Computed values

Si₄C₃Ge [#25], Ga atom occupying a Si lattice site (next to 2 C), 1/16 substitution
functional: rev-vdW-DF2
DOS near EF (about ±0.4 eV): 0.073 states/eV per atom

In₃GaTeSe₃ [#156], neutral Se self-interstitial, pure-element reservoirs, 32-atom supercell
functional: PBE+D3(BJ)
E_form: 1.40 eV

MgTiN₂ [#62]
functional: DFT (r2SCAN)
cell length a: 6.074 Å
unit-cell edge length b: 4.256 Å
unit cell dimension c: 7.081 Å

W3Re [Immm]
functional: DFT-LDA
DOS near EF (about ±0.2 eV): 0.662 states/eV per atom
avg. Fermi velocity vF: 6.159 10⁵ m/s

TiNi₅BSi₂ [#38]
functional: MACE-MPA-0 (machine-learned potential)
elastic-constant Debye temperature TD: 445.5 K

GeSiO₄ [#65], (010) slab, d_slab = 6.1 Å
functional: DFT (PBE)
calculated bandgap energy: 2.18 eV

Sc₃Ta₃Al₂N₂ [#38]
functional: DFT (PBEsol)
DOS near EF (about ±0.4 eV): 0.561 states/eV per atom

Si₄Ge₃C [#215], Ga atom occupying a Si lattice site, 1/16 substitution
functional: DFT (PBE)
substitution energy: 0.12 eV

W₃Mo [#71], (010) slab, d_slab = 6.8 Å
functional: PET-MAD-S 1.6 (machine-learned potential)
surface energy σ: 3.40 J m⁻²

elpasolite Cs₂LiLuCl₆, Ce atom occupying a Lu lattice site, 1/4 substitution
functional: DFT (PBE)
cell length a: 10.61 Å
average nearest-neighbor distance at the 6-coordinate dopant site: 2.750 Å
per-atom volume change ΔV/V0: 1.856 %

CdZnSSe [#156]
functional: PBE0
calculated largest spacing between adjacent energy levels near the Fermi level: 2.409 eV
calculated electronic gap between occupied and empty levels: 2.409 eV
experiment: Cd0.5Zn0.5S0.5Se0.5 (wurtzite, P63mc): band gap 2.45 eV (film, 300 K, optical transmission)

Cs₂NaBiF₆ [#123], neutral Bi self-interstitial, pure-element reservoirs, 30-atom supercell
functional: PBE+D4
remark: doubtful: it includes the strain energy of another functional's geometry
E_form: 5.32 eV